First-principles data

When WMoS4 (R3m) is calculated with LDA, the theoretical largest eigenvalue gap in the neighborhood of the Fermi level is 0.767 eV and the theoretical occupied-unoccupied gap is 0.767 eV. In experiments on Mo0.5W0.5S2 (R3m), the band gap is 2.2 eV (nanostructure, 1 layer, 295 K, scanning tunnelling spectroscopy). When a neutral Cd-on-Mg antisite (site 2 of 2) in Mg4CdZnO6 (P-3m1) (48-atom cell) is calculated with PBE, the theoretical largest eigenvalue gap in the neighborhood of the Fermi level is 1.862 eV and the theoretical occupied-unoccupied gap is 1.862 eV. When mercury incorporated on the gallium sublattice in InGaN2 (indium gallium nitride) (P3m1) (1/9 substitution) is calculated with PBEsol, the theoretical largest eigenvalue gap in the neighborhood of the Fermi level is 0.205 eV and the theoretical occupied-unoccupied gap is 0.000 eV. In the lab, In0.5Ga0.5N (alloy, wurtzite, P63mc) shows a band gap of 1.75 eV (film, 295 K, optical absorption). When a neutral vacant phosphorus site (site 3 of 3) in Al2PAs (Cm) (36-atom supercell) is calculated with r2SCAN, the theoretical largest eigenvalue gap in the neighborhood of the Fermi level is 1.277 eV and the theoretical occupied-unoccupied gap is 0.000 eV. We ran PW91 on a neutral vacant lithium site (site 2 of 2) in Li2TaNbO6 (lithium tantalum niobium oxide) (R3) (40-atom supercell) and found that its theoretical largest eigenvalue gap in the neighborhood of the Fermi level is 3.394 eV and its theoretical occupied-unoccupied gap is 0.000 eV. We ran HSE06 on neutral hafnium on the zirconium site in HfZrO4 (hafnium zirconate) (Pc) (24-atom supercell) and found that its theoretical largest eigenvalue gap in the neighborhood of the Fermi level is 5.649 eV and its theoretical occupied-unoccupied gap is 5.649 eV. We ran PBE on Zn substituting for In in InGaO3 (R32) (1 in 8) and found that its theoretical largest eigenvalue gap in the neighborhood of the Fermi level is 1.403 eV and its theoretical occupied-unoccupied gap is 0.000 eV. Measurements on undoped InGaO3 (β-Ga2O3 type, C2/m) find a band gap of 3.3 eV (approximate). We ran PBE+D3(BJ) on SnGe2Si3N8 (C2) and found that its theoretical largest eigenvalue gap in the neighborhood of the Fermi level is 2.370 eV and its theoretical occupied-unoccupied gap is 2.370 eV. When a neutral vacant oxygen site (site 2 of 8) in Mg2GaAl3O8 (magnesium gallium aluminum oxide) (Cm) (28-atom supercell) is calculated with HSE06, the theoretical largest eigenvalue gap in the neighborhood of the Fermi level is 2.992 eV and the theoretical occupied-unoccupied gap is 1.848 eV. We ran PBE on a neutral vacant germanium site in phenacite-type trigermanium tetranitride (28-atom supercell) and found that its theoretical largest eigenvalue gap in the neighborhood of the Fermi level is 0.780 eV and its theoretical occupied-unoccupied gap is 0.054 eV. We ran PBE+D3 on GeSi2N4 (P21/m) and found that its theoretical largest eigenvalue gap in the neighborhood of the Fermi level is 3.699 eV and its theoretical occupied-unoccupied gap is 3.699 eV. We ran PBEsol on Al6As2PSb3 (P31m) and found that its theoretical largest eigenvalue gap in the neighborhood of the Fermi level is 0.300 eV and its theoretical occupied-unoccupied gap is 0.300 eV.